{"compound": "tetragonal O1 Sb2 Sr4", "space_group": "I4mm", "system": "uniaxial strain ε = -1% along [001]", "method": "r2SCAN", "calculated band gap [eV]": 1.34}
{"compound": "orthorhombic antimony trifluoride", "space_group": "Cmcm", "method": "PBEsol+D3(BJ)", "calculated band gap [eV]": 3.96, "observed": "SbF3 (Ama2): optical gap 4.3 eV (UV-vis-NIR absorption edge)"}
{"compound": "orthorhombic Al4 P3 Sb1", "space_group": "Amm2", "method": "HSE06", "calculated band gap [eV]": 1.00}
{"compound": "monoclinic Al5 As1 Ga1 P5", "space_group": "Cm", "system": "(001)-plane biaxial strain: -1%", "method": "HISS", "calculated band gap [eV]": 2.36}
{"compound": "tetragonal Cd1 O4 Zn3", "space_group": "P-4m2", "system": "uniaxial strain ε = -1% along [001]", "method": "r2SCAN", "calculated band gap [eV]": 0.67, "observed": "Cd1 O4 Zn3 (alloy, P63mc): band gap 2.46 eV (film, near-band-edge luminescence)"}
{"compound": "trigonal Cd6 S1 Se2 Te3", "space_group": "P3m1", "method": "PBE0", "calculated band gap [eV]": 1.59}
{"compound": "orthorhombic Be1 O3 Zn2", "space_group": "Imm2", "method": "HSE06", "calculated band gap [eV]": 3.56}
{"compound": "tetragonal Au1 H5 Rb2", "space_group": "I4mm", "method": "GW (G0W0@r2SCAN)", "calculated band gap [eV]": 3.77}
{"compound": "trigonal Ir1 Na1 Se2", "space_group": "P-3m1", "method": "DSH", "calculated band gap [eV]": 1.96}
{"compound": "trigonal Al6 As5 Sb1", "space_group": "P3m1", "system": "(0001)-plane biaxial strain: +1.5%", "method": "HSE06", "calculated band gap [eV]": 1.33}
{"compound": "hexagonal In2 Sb1", "space_group": "P63/mmc", "method": "rVV10", "calculated band gap [eV]": 0.00}
{"compound": "tetragonal Cs2 F5 Rh1", "space_group": "P4/mmm", "method": "HSE06", "calculated band gap [eV]": 2.60}
{"compound": "Li2In2STe3", "space_group": "C2", "method": "optB88-vdW", "calculated band gap [eV]": 1.37}
{"compound": "Cs3Li3As2", "space_group": "R-3m", "method": "GW (G0W0@PBEsol)", "calculated band gap [eV]": 1.88}
{"compound": "triclinic Br3 Cl1 S4 Ti2", "space_group": "P1", "method": "rev-vdW-DF2", "calculated band gap [eV]": 0.76}
{"compound": "trigonal Cd1 Cs1 Na1 S2", "space_group": "P3m1", "method": "MS2", "calculated band gap [eV]": 1.57}